monoclinic mercurous sulphate [P2/c], +2.4% biaxial strain parallel to (001) | r2SCAN+D3(BJ) | lattice constant a: 6.487 Å | lattice constant b: 4.499 Å | lattice constant c: 8.119 Å | density: 6.971 g/cm³ | mean distance to the nearest neighbour: 1.698 Å | shortest distance from Hg to its first shell of neighbours: 2.245 Å [expt.: Hg2SO4 (P2/c): a = 6.28, b = 4.427, c = 8.367 Å (X-ray diffraction, on the paper's own axes)]
tetragonal BaYSe2Cl [P4/mmm] | DFT-PBEsol | mean electron effective mass: 0.35 electron masses
AuCu [Pm-3m] | DFT (LDA) | volume: 13.9 Å³ per atom [expt.: AuCu (P4/mmm): volume 14.39 Å³/atom (diffraction)]
orthorhombic Ta6VFe [Cmmm] | PBEsol+DMFT | largest lasting moment of a d shell in the paramagnet: 0.457 μB | largest instantaneous moment of a d shell: 1.876 μB | mass enhancement of the quasiparticles: 1.188
RbCuF6 [R-3] | DFT (LDA) | elastic constant C11: 58.94 GPa | elastic constant C12: 42.42 GPa | elastic constant C13: 18.73 GPa | elastic constant C33: 90.16 GPa | elastic constant C44: -5.49 GPa
orthorhombic Mo2Co3Si4 [Imm2], ε_biax = +3.6% in the (001) plane, all other strains zero | DFT-r2SCAN (remark: doubtful) | energy relative to the unstrained cell: 47.10 meV/atom
trigonal AuAgPd6In4 [P3m1] | DFT-r2SCAN | volume: 17.2 Å³ per atom
tetragonal NiPt5 [P4/mmm] | BEEF-vdW | density of states within about 0.2 eV of the Fermi level: 1.622 states/eV per atom | spin polarisation near the Fermi level: -16.77 % | largest spin moment on one atom: 0.834 μB